## 24R-SiC, O-on-C substitution (OC) (site 3 of 8), 12.5% O
hybrid DFT (HSE06) results
computed width of the largest electronic gap close to EF: 0.877 eV
computed occupied-unoccupied gap: 0.877 eV
measured: undoped SiC (24R, R3m): band gap = 2.73 eV (8 K, exciton energy gap)

## tetragonal CuK4RbO2Se [P4/mmm, no. 123]
PBEsol+U results
computed width of the largest electronic gap close to EF: 1.519 eV
computed occupied-unoccupied gap: 1.519 eV

## monoclinic Pb3Zn2S5 (lead zinc sulfide) [Cm, no. 8], neutral Pb vacancy (VPb) (site 3 of 3), 30-atom cell
HLE16 results
computed width of the largest electronic gap close to EF: 2.381 eV
computed occupied-unoccupied gap: 0.000 eV

## rhombohedral HfGe2Si3N8 [R-3m, no. 166], Sn-on-Si substitution (SnSi), 1 in 6
GW (G0W0 from HSE06) results
computed width of the largest electronic gap close to EF: 2.656 eV
computed occupied-unoccupied gap: 2.656 eV

## rhombohedral KNa2LaCl6 (potassium sodium lanthanum chloride) [R3, no. 146]
hybrid DFT (HSE06) results
computed width of the largest electronic gap close to EF: 6.776 eV
computed occupied-unoccupied gap: 6.776 eV

## orthorhombic CaScCuS3 (calcium scandium copper sulfide) [Cmcm, no. 63], P-on-S substitution (PS) (5-fold site), 1 in 18
DFT-LDA results
computed width of the largest electronic gap close to EF: 0.601 eV
computed occupied-unoccupied gap: 0.000 eV

## ScVO4 [C2/c]
hybrid DFT (HSE06) results
computed width of the largest electronic gap close to EF: 3.916 eV
computed occupied-unoccupied gap: 3.916 eV
measured: ScVO4 (I41/amd): optical gap = 3.49 eV (77 K, lowest band of the luminescence excitation spectrum)

## RbPtO6I [P312], neutral O vacancy, 27-atom cell
SOGGA results
remark: doubtful
computed width of the largest electronic gap close to EF: 0.854 eV

## KDP-type H6AsNO4, S-on-N substitution (SN), 1 in 4
hybrid DFT (HSE06) results
remark: doubtful: the cell's symmetry or starting geometry may have kept it from a lower structure
computed width of the largest electronic gap close to EF: 1.976 eV
computed occupied-unoccupied gap: 1.440 eV
largest single-site spin moment (m_max): 0.162 μ_B

## orthorhombic ordered Sc0.75Ga0.25N [Cmmm, no. 65], neutral Sc on the Ga site (ScGa), 32-atom cell
hybrid DFT (HSE06) results
computed width of the largest electronic gap close to EF: 1.432 eV
computed occupied-unoccupied gap: 1.432 eV

## rhombohedral Na2AgTlF6 (sodium silver thallium fluoride) [R3, no. 146], neutral Tl on the Na site (TlNa) (site 2 of 2), 30-atom cell
hybrid DFT (HSE06) results
remark: doubtful
computed width of the largest electronic gap close to EF: 3.152 eV

## trigonal ordered WSe0.5Te1.5 [P-3m1, no. 164], neutral Te self-interstitial (Te_i), 48-atom cell
DD-r²SCANH results
remark: doubtful: the cells may differ in a second way, such as a distortion that only some of them made, so their differences needn't come from the stated change
computed width of the largest electronic gap close to EF: 0.354 eV
computed occupied-unoccupied gap: 0.354 eV

## rhombohedral Ba3SeF3 [R-3, no. 148], Te-on-Se substitution (TeSe), 1 in 4
CAM-B3LYP results
remark: doubtful
computed width of the largest electronic gap close to EF: 3.236 eV

## zircon-type VLuO4, W-on-Lu substitution (W_Lu), 16.7% W
vdW-DF-cx results
remark: doubtful: the moment doesn't fit the electron count, so bands are partly filled on this k-mesh
computed width of the largest electronic gap close to EF: 2.210 eV
computed occupied-unoccupied gap: 0.000 eV
measured: undoped VLuO4 (I41/amd): band gap = 3.76 eV (optical absorption)

## α-GaAgO2, Ge-on-Ag substitution (GeAg), 1 in 7
HSEsol results
computed width of the largest electronic gap close to EF: 1.434 eV
computed occupied-unoccupied gap: 0.000 eV
net spin magnetization integrated over the cell: 1 μ_B
largest single-site spin moment (m_max): 0.161 μ_B
measured: undoped GaAgO2 (R-3m): optical gap = 2.4 eV (powder, optical onset)

## scheelite-type YVO4 [I41/a], Cd substituting for Y, 1 in 4
DD-RSH-CAM results
computed width of the largest electronic gap close to EF: 3.658 eV
computed occupied-unoccupied gap: 1.178 eV
net spin magnetization integrated over the cell: 1 μ_B
largest single-site spin moment (m_max): 0.413 μ_B
measured: undoped YVO4 (I41/amd): optical gap = 3.7 eV (powder, 295 K, inflection point of the photoluminescence excitation edge)

## Ba2CdTeO6 [R-3], neutral Cd-on-Ba antisite, 30-atom cell
DFT (PBEsol) results
computed width of the largest electronic gap close to EF: 1.122 eV
computed occupied-unoccupied gap: 1.122 eV
measured: undoped Ba2CdTeO6 (I4/m): band gap = 3.3 eV (powder, diffuse reflectance)

## InGaZnO4 [R3m]
hybrid DFT (HSE06) results
computed width of the largest electronic gap close to EF: 2.967 eV
computed occupied-unoccupied gap: 2.967 eV
measured: InGaZnO4 (R-3m): band gap = 3.5 eV (single crystal)

## monoclinic Zn3MgSTe3 [Pm, no. 6], Se-on-Te substitution (SeTe) (next to 2 Mg and 2 Zn), 1 in 12
CAM-B3LYP+SOC results
computed width of the largest electronic gap close to EF: 3.880 eV
computed occupied-unoccupied gap: 3.880 eV

## trigonal Bi2Sb4S2Te7 [P3m1, no. 156]
HSE06+D3(BJ) results
computed width of the largest electronic gap close to EF: 0.419 eV
computed occupied-unoccupied gap: 0.419 eV

## rhombohedral Fr3K2AgSb2 (francium potassium silver antimonide) [R-3m, no. 166], neutral Sb on the Ag site (SbAg), 32-atom cell
hybrid DFT (HSE06) results
remark: doubtful
computed width of the largest electronic gap close to EF: 0.346 eV
computed occupied-unoccupied gap: 0.346 eV

## alpha-V2O5
PBE0-1/3 results
computed width of the largest electronic gap close to EF: 5.011 eV
computed occupied-unoccupied gap: 5.011 eV
measured: band gap = 2.3 eV

## monoclinic Hg7Ag2P8Br6 [C2/m, no. 12]
r²SCAN+SOC results
computed width of the largest electronic gap close to EF: 1.017 eV
computed occupied-unoccupied gap: 1.017 eV

## monoclinic BiCaS2Br [C2/m, no. 12]
OFR2 results
computed width of the largest electronic gap close to EF: 2.033 eV
computed occupied-unoccupied gap: 2.033 eV

## monoclinic AlBiB2O6 [C2, no. 5], S-on-O substitution (SO) (site 2 of 3), 1 in 24
hybrid DFT (HSE06) results
remark: doubtful: the cell isn't fully relaxed
computed width of the largest electronic gap close to EF: 4.875 eV
computed occupied-unoccupied gap: 4.875 eV

## alpha-cristobalite GeO2 [P41212, no. 92], Na-on-Ge substitution (NaGe), 1 in 8
DD-PBE0 results
computed width of the largest electronic gap close to EF: 5.356 eV
computed occupied-unoccupied gap: 5.356 eV
net spin magnetization integrated over the cell: 1 μ_B
largest single-site spin moment (m_max): 0.462 μ_B
measured: undoped GeO2 (rutile, P42/mnm): band gap = 4.68 eV (10 K, optical absorption)

## AgIn3As2S2 [P-4m2], P substituting for As, 1 in 8
hybrid DFT (HSE06) results
computed width of the largest electronic gap close to EF: 0.717 eV
computed occupied-unoccupied gap: 0.717 eV

## trigonal Zn5MgS5Se [P3m1, no. 156], neutral S vacancy (VS) (site 3 of 5), 36-atom cell
hybrid DFT (HSE06) results
computed width of the largest electronic gap close to EF: 2.580 eV
computed occupied-unoccupied gap: 2.580 eV

## tetragonal Mg2HgZnTe4 (magnesium mercury zinc telluride) [P-4m2, no. 115], Ga-on-Zn substitution (GaZn), 1 in 4
DFT (PBEsol) results
remark: doubtful
computed width of the largest electronic gap close to EF: 0.616 eV

## tetragonal BaZrO3 (barium zirconium oxide) [I4/mcm, no. 140], Li-on-Zr substitution (LiZr), 1 in 6
hybrid DFT (HSE06) results
computed width of the largest electronic gap close to EF: 3.703 eV
computed occupied-unoccupied gap: 0.000 eV
net spin magnetization integrated over the cell: 3 μ_B
largest single-site spin moment (m_max): 0.451 μ_B
measured: undoped BaZrO3 (cubic perovskite, Pm-3m): band gap = 5.3 eV

## spinel TiS2, Se-on-S substitution (SeS), 3.12% Se
HISS+SOC results
remark: doubtful: the cell isn't fully relaxed
computed width of the largest electronic gap close to EF: 0.504 eV
computed occupied-unoccupied gap: 0.504 eV
measured: undoped TiS2 (C6, P-3m1): optical gap = 0.7 eV (298 K, Ti1+xS2, x near 0)

## tetragonal Ag2Sr2SeTeF2 [P4mm, no. 99], K-on-Sr substitution (KSr) (site 1 of 2), 1 in 8
hybrid DFT (HSE06) results
remark: doubtful: the k-mesh, or the interpolation on it, may be too coarse
computed width of the largest electronic gap close to EF: 1.976 eV